DFT results

DFT-HSE06 run on Fe3CoNi12 (P4/mmm, No. 123) finished: net magnetic moment μ = 1.4 μ_B/atom
DFT-PBEsol run on Ca8Pd5AuZn2 (Fmm2, No. 42), Fmm2 chemical order, 50% hetero-pairs finished: mean density of states in a window of roughly ±0.4 eV centred on E_F = 0.480 states/eV per atom, relative energy taking the Fmm2 atomic ordering with 33% unlike-species pairs as zero = 14.61 meV per atom
r2SCAN+rVV10 run on C3H5ClN2Se (P2_1/c, No. 14) finished: heat of formation = -0.1 eV/atom
vdW-DF-C09 run on CaScTl6 (P4/mmm) (remark: doubtful: it includes the strain energy of another functional's geometry) finished: heat of formation = -0.2 eV/atom
CHGNet 0.3.0 (machine-learned potential) run on Sc6TeO12 (R-3, No. 148), under 4 GPa finished: cell volume per atom = 11 Å³/atom
MS0 run on Sr2MgAg4Ga3 (P-4m2, No. 115) finished: power reflection coefficient at 589 nm = 71.35 %, index of refraction n for 589 nm light = 1.402, k (589 nm) = 3.715, index of refraction n for 193 nm light = 0.933, k (193 nm) = 1.600
AM05 run on L12 MnPt3, ++−− spin pattern finished: maximum spin magnetic moment on a single atom = 3.593 μ_B [expt.: MnPt3 (Pm-3m): ordered moment 3.6 μB (for Mn, 77 K, neutron diffraction with magnetization)]
DFT-HSE06 run on CoNiAl (P3m1, No. 156) (remark: doubtful: the cell isn't fully relaxed) finished: computed band-gap energy = 0.0 eV
HLE16 run on half-Heusler TiNiGe (remark: doubtful) finished: mean high-frequency relative permittivity = 28.52, directionally averaged long-wavelength refractive index = 5.340
DFT-r2SCAN run on Y2Zr6SO (Fm-3m, No. 225), in the Sc2Zr6SO lattice finished: average nearest-neighbor distance ⟨d_NN⟩ = 2.465 angstrom, ⟨d_NN⟩ (Y site, 12-fold coordination) = 3.340 angstrom
PET-OMAD-S+D3(BJ) (machine-learned potential) run on Mg3Cd3Se4Te2 (P3m1) (remark: without LO-TO splitting) finished: ω_max(Γ) = 320 cm-1
DFT-PBEsol run on Y3Cu4As4 (Immm) finished: mean density of states in a window of roughly ±0.4 eV centred on E_F = 0.416 states/eV per atom
DFT-PBEsol run on MnFe4 (C2/m, No. 12), (001) in-plane biaxial strain of +3.6% finished: lattice constant a = 11.98 angstrom, lattice parameter b = 4.104 angstrom, unit-cell parameter c = 2.368 angstrom, ρ = 8.050 g/cm3, average nearest-neighbor distance ⟨d_NN⟩ = 2.368 angstrom, shortest Fe nearest-neighbour distance = 2.368 angstrom
EAM (force field) run on CuAl8 (I4/mmm, No. 139), (001) in-plane biaxial strain of +1% finished: cell volume per atom = 15 Å³/atom
DFT-HSE06 run on Cu2CdGeS2Te2 (Fmm2, No. 42), under uniaxial strain of +1.5% in the [001] direction finished: computed minimum direct band gap = 0.829 eV
PET-OMat-S (machine-learned potential) run on Ba2InBi5 (I4mm) (remark: without LO-TO splitting) finished: ω_max(Γ) = 109 cm-1